## SiGeO4 [P21], +1.5% biaxial strain in the (001) plane
RPBE results
electron band mass: 0.57 m₀

## CdInAlO4 [No. 160], -1.6% (11-20) biaxial strain
revPBE+D3 results
electron band mass: 0.24 m₀

## ZnSn3O4 [P4mm]
vdW-DF-cx results
electron band mass: 0.50 m₀

## GeSi2 [Cm]
DFT (LDA) results
remark: doubtful
electron band mass: 0.28 m₀

## Sr2HfTiO6 [No. 38], +3% (001) biaxial strain
DFT-PBEsol results
electron band mass: 2.84 m₀

## Na6BiSbO8 [P2], -1.5% biaxial strain in the (100) plane
DFT-PBEsol results
electron band mass: 0.42 m₀

## KCsClI [No. 123], under 0.5 GPa pressure
WC results
electron band mass: 0.40 m₀

## cubic BAs [F-43m], +3.38% shear strain between [110] and [001]
GFN1-xTB (tight binding) results
remark: doubtful
electron band mass: 0.35 m₀

## ScAlN2 [No. 8]
DFT-PBE results
electron band mass: 1.18 m₀

## Li2PNO2 [Cmc21], +3% biaxial strain in the (010) plane
DFT-PBEsol results
electron band mass: 0.58 m₀

## Ba3ZrSn2O9 [No. 123], +2.4% (001) biaxial strain
DFT-PBE results
electron band mass: 0.22 m₀

## HfTi3O8 [No. 10], -1.5% (001) biaxial strain
GFN1-xTB (tight binding) results
electron band mass: 1.41 m₀

## GeP, nanosheet, isotropic in-plane strain of +1.2%
PW91 results
electron band mass: 0.28 m₀

## K4ZnP2 [No. 20], +4.5% equibiaxial strain in (001), other strain components zero
RPBE results
electron band mass: 0.26 m₀

## SiH [No. 164], -1% (0001) biaxial strain
DFT (LDA) results
electron band mass: 0.29 m₀

## BaPbZr2O6 [No. 38], under 6 GPa pressure
DFT-PBEsol results
electron band mass: 0.60 m₀

## TaNb2AsO10 [No. 6], in the TaNb2VO10 lattice
DFT-PBE results
electron band mass: 1.33 m₀

## SrAl2ZrO6 [No. 123], under 6 GPa pressure
DFT-PBE results
electron band mass: 0.59 m₀

## SnHf3O8 [No. 156], -2% (10-10) biaxial strain
DFT-PBEsol results
electron band mass: 1.15 m₀

## GaN, +3% equibiaxial strain in (0001), other strain components zero
DFT-PBEsol results
electron band mass: 0.14 m₀
measured: unstrained GaN (P63mc): electron mass = 0.22 m_e (300 K, experimental literature value)

## Hf3Si3N8 [R3]
r2SCAN+rVV10 results
electron band mass: 1.06 m₀

## perovskite CsCdF3, uniaxially strained by +2.4% along [001]
PBE+D3 results
electron band mass: 0.39 m₀

## Ga2AlAs3 [No. 44], -2% (001) biaxial strain
DFT-PBEsol results
electron band mass: 0.06 m₀

## Na6S5O [No. 157], +3.6% equibiaxial strain in (0001), other strain components zero
DFT-PBEsol results
electron band mass: 0.34 m₀